Simulation summary

PbSn4CdSe6 (space group P2/m) by PET-OMat-S (machine-learned potential) → cell volume per atom 28 Å3/atom
Rb3MnO4 (space group I-42m, no. 121), at 2 GPa by HSE06 → cell volume per atom 20 Å3/atom
RbKAg2Cl6 (space group P-1, no. 2), at 8 GPa by r²SCAN → cell volume per atom 22 Å3/atom
NaCl-type InP by HSE06 → cell volume per atom 21 Å3/atom [expt.: InP (F-43m): volume = 25.27 Å³/atom (diffraction)]
MgHfTiO5 (space group Cmc2_1, no. 36) by r²SCAN → cell volume per atom 12 Å3/atom
LaCuSi (space group P4/nmm, no. 129) by r²SCAN → cell volume per atom 21 Å3/atom [expt.: LaCuSi (P63/mmc): volume = 21.41 Å³/atom (diffraction)]
P (space group I4/mmm) by LDA → cell volume per atom 15 Å3/atom [expt.: P (Cmce): volume = 19.03 Å³/atom (293 K, diffraction)]
C6H5N3OS (space group P2_1, no. 4), at 6 GPa by PBEsol+D3(BJ) → cell volume per atom 8 Å3/atom [expt.: C6H5N3OS (P21) at ambient pressure: volume = 10.86 Å³/atom (diffraction)]
CuZnP2O7 (space group C2, no. 5) by SevenNet-l3i5 (machine-learned potential) → cell volume per atom 11 Å3/atom
OsNi12Ga3 (space group P4/mmm, no. 123) by r²SCAN → cell volume per atom 11 Å3/atom
C18H14N2O2Te2 (space group P21/c) by rVV10 → cell volume per atom 11 Å3/atom
Ru3Ir2Ni2 (space group R-3m, no. 166), +1% biaxial strain in the (10-10) plane by r²SCAN → cell volume per atom 13 Å3/atom
beta-tetrathiafulvalene (C6H4S4), at 4.5 GPa by HSE06+D3 → cell volume per atom 12 Å3/atom [expt.: C6H4S4 (P-1) at ambient pressure: volume = 14.46 Å³/atom (100 K, diffraction)]
AgSe (space group I4/m, no. 87) by SevenNet-0 (machine-learned potential) → cell volume per atom 27 Å3/atom
PtNO2F6 (space group Cmmm, no. 65), +0.8% uniaxial strain along [010] by r²SCAN+D3(BJ) → cell volume per atom 12 Å3/atom
Ti2N2O (space group C2/m) by r²SCAN → cell volume per atom 10 Å3/atom
Si4GeSn3 (space group P3m1, no. 156), +0.8% biaxial strain in the (0001) plane by GGA-PBEsol → cell volume per atom 26 Å3/atom
AgH4WNTe4 (space group I-4, no. 82) by r²SCAN+D3(BJ) → cell volume per atom 22 Å3/atom
CaRhAs (space group P2_13, no. 198), at 6 GPa by LDA → cell volume per atom 19 Å3/atom
Cs3RbOI2 (space group Immm, no. 71), -1% biaxial strain in the (001) plane by GGA-PBEsol → cell volume per atom 43 Å3/atom
Li2GeBr4 (space group I4/mmm, no. 139) by PET-MAD-S 1.6 (machine-learned potential) → cell volume per atom 30 Å3/atom
C5H4Br2OS2 (space group C2/c, no. 15), at 2 GPa by rVV10 → cell volume per atom 13 Å3/atom [expt.: C5H4Br2OS2 (C2/c) at ambient pressure: volume = 15.00 Å³/atom (100 K, diffraction)]
C3H3N7S3 (space group P-1) by r²SCAN+rVV10 → cell volume per atom 13 Å3/atom
Ba2CeSnO6 (space group Fm-3m, no. 225) by r²SCAN → cell volume per atom 16 Å3/atom
Mg6Ir4ZnCdSi4 (space group Cm, no. 8) by GGA-PBEsol → cell volume per atom 16 Å3/atom
HfAs2 (space group Pnma) by MACE-MPA-0 (machine-learned potential) → cell volume per atom 19 Å3/atom
Cu2HgSiSe4 (space group I-42m) by GGA-PBEsol → cell volume per atom 22 Å3/atom
Mg2SnZnO4 (space group P2/m, no. 10), at 4 GPa by GGA-PBEsol → cell volume per atom 11 Å3/atom
B11 TiAg (space group P4/nmm) by r²SCAN → cell volume per atom 17 Å3/atom [expt.: TiAg (P4/mmm): volume = 17.17 Å³/atom (diffraction)]
bronze-phase TiO2 by HSE06 → cell volume per atom 12 Å3/atom [expt.: TiO2 (P42/mnm): volume = 10.41 Å³/atom (diffraction)]
Cs2Na2HfSe4 (space group C222, no. 21) by PET-OMat-S (machine-learned potential) → cell volume per atom 39 Å3/atom
Ti2NbMoSi4 (space group Pmmm) by LDA → cell volume per atom 14 Å3/atom